Simulation summary

Q: What does DFT (LDA) give for Ge3Si (C2/m)?
A: The volume per atom is 21 Å³ per atom.

Q: What does DFT-PBEsol give for PoGa2S4 (I4/m)?
A: The volume per atom is 23 Å³ per atom.

Task: estimate the DFT-r2SCAN result for Mo2AlC (P6_3/mmc) (at the lattice parameters of Ta2AlC) (remark: without LO-TO splitting).
Answer: ω_max(Γ) 592 cm-1

Q: What does DD-r²SCANH give for TiO2 (C2/m) (at the lattice parameters of ZrO2)?
A: The calculated smallest valence-to-conduction band gap at the same k-point is 3.905 eV.
In experiments on unstrained TiO2 (anatase, I41/amd), the smallest direct gap is 3.5 eV.

Task: estimate the DFT-r2SCAN result for CaCl2 (Fm-3m) (remark: without LO-TO splitting).
Answer: ω_max(Γ) 200 cm-1

Task: estimate the CHGNet 0.3.0 (machine-learned potential) result for SnS2 (Fd-3m) (remark: without LO-TO splitting).
Answer: ω_max(Γ) 291 cm-1
Experiment gives SnS2 (P-3m1) a highest zone-centre phonon of 339 cm⁻¹ (single crystal, room-temperature far-infrared reflectivity).

Task: estimate the r²SCAN+rVV10 result for W2SnS5Te (Cm).
Answer: volume per atom 22 Å³ per atom

Q: What does HISS+SOC give for TiHfZr2 (P4/mmm)?
A: The calculated energy band gap is 0.0 eV.

Q: What does GAM give for ScGe (Cmcm) (+3% shear strain between [001] and [100])?
A: The density of electronic states g(E) within roughly 0.2 eV on either side of the Fermi level is 0.495 states/eV per atom, the ⟨vF⟩ is 4.968 10⁵ m/s, the strain-induced change in total energy is 7.515 meV per atom and the shear component of the stress tensor is 4.182 GPa.

Q: What does DFT-r2SCAN give for M'-YTaO4 (P2/c) (+2% biaxial strain in the (100) plane)?
A: The calculated energy band gap is 4.6 eV.
In experiments on YTaO4 (P2/c), the optical gap is 5.1 eV (at an unstated temperature, from absorption and luminescence, on a powder).

Q: What does DFT-HSE06 give for In4N3Sb (P3m1)?
A: The calculated energy band gap is 0.0 eV.

Q: What does rVV10 give for BaBi2O4 (C2/m) (+2.4% biaxial strain in the (100) plane)?
A: The lowest optical phonon frequency at Γ (imaginary shown as negative) is 40.00 cm-1.

Task: estimate the DFT-r2SCAN result for In5N2P2Sb (R3m) (remark: without LO-TO splitting).
Answer: ω_max(Γ) 536 cm-1

Q: What does PET-OMAD-S (machine-learned potential) give for Cd3Hg3Se2S4 (Cm)?
A: The θD^el is 170.3 K.

Q: What does DFT-r2SCAN give for Al2B2N2SbAs (Cm)?
A: The volume per atom is 13 Å³ per atom.

Q: What does PET-OMat-S (machine-learned potential) give for NbRh (P4/mmm)?
A: The E_f is -0.4 eV per atom.

Q: What does DFT (LDA) give for HfZr2S6 (P-31m) (remark: doubtful: it includes the strain energy of another functional's geometry)?
A: The E_f is -1.7 eV per atom.

Q: What does DFT-r2SCAN give for MgHfF6 (Fm-3m) (remark: doubtful: two programs disagree under PBEsol)?
A: The E_f is -4.0 eV per atom.

Task: estimate the DSH result for AuBiS2 (R-3m) ((0001)-plane biaxial strain: +0.75%).
Answer: calculated energy band gap 1.5 eV

Q: What does HISS give for Mg6NiPtPd4 (I4/mmm)?
A: The density of electronic states g(E) within roughly 0.4 eV on either side of the Fermi level is 0.233 states/eV per atom.

Task: estimate the DD-RSH-CAM result for Li2PbF6 (P-31m).
Answer: calculated energy band gap 8.8 eV

Q: What does DFT-r2SCAN give for KTl2TaO4 (Cm) (-1% biaxial strain in the (001) plane)?
A: The lattice parameter a is 10.43 Å, the unit cell dimension b is 6.297 Å, the unit-cell edge length c is 5.974 Å, the mass per unit volume is 6.867 g/cm^3, the mean nearest-neighbour distance is 2.099 Å and the shortest bond length from K to its first coordination sphere is 2.619 Å.

Task: estimate the DFT-r2SCAN result for ScPt2In (P4/mmm) (remark: without LO-TO splitting).
Answer: ω_max(Γ) 297 cm-1

Q: What does HSE06+D3(BJ) give for TaMoS3Te (P3m1) ((0001)-plane biaxial strain: +1%)?
A: The total magnetic moment per atom is 0.1 Bohr magnetons per atom.

Q: What does DFT-HSE06 give for BaLa3Al8 (P3m1) (remark: doubtful: it includes the strain energy of another functional's geometry)?
A: The E_f is -0.4 eV per atom.

Q: What does SevenNet-l3i5 (machine-learned potential) give for Li2SiSeS2 (Cc)?
A: The polycrystalline shear wave velocity is 2.362 km/s and the θD^el is 282.6 K.

Task: estimate the HSE06+D3 result for TeCl3 (Cm) (at 2 GPa).
Answer: lowest optical phonon frequency at Γ (imaginary shown as negative) 43.50 cm-1

Q: What does r²SCAN+SOC give for AgBiF4 (I41/amd) (+2.4% biaxial strain in the (001) plane, other dimensions held)?
A: The strain-induced change in total energy is 9.011 meV per atom and the mean in-plane normal stress in the tension-positive convention is 3.741 GPa.

Task: estimate the DFT-PBEsol result for ZrTiGe2Te2 (P4mm).
Answer: lowest optical phonon frequency at Γ (imaginary shown as negative) 97.42 cm-1

Q: What does DFT (LDA) give for Li2Tl2SSe3 (C2) (remark: doubtful: it includes the strain energy of another functional's geometry)?
A: The E_f is -0.6 eV per atom.

Task: estimate the PBEsol+DMFT result for PtMnSe4 (P2/m) (remark: not the ground state).
Answer: maximum dynamically screened moment of a d shell in the paramagnetic state 3.501 μB and max. d-shell μ_inst 3.699 μB

Q: What does AM05 give for YPt3Ge (P4mm)?
A: The density of electronic states g(E) within roughly 0.2 eV on either side of the Fermi level is 0.418 states/eV per atom.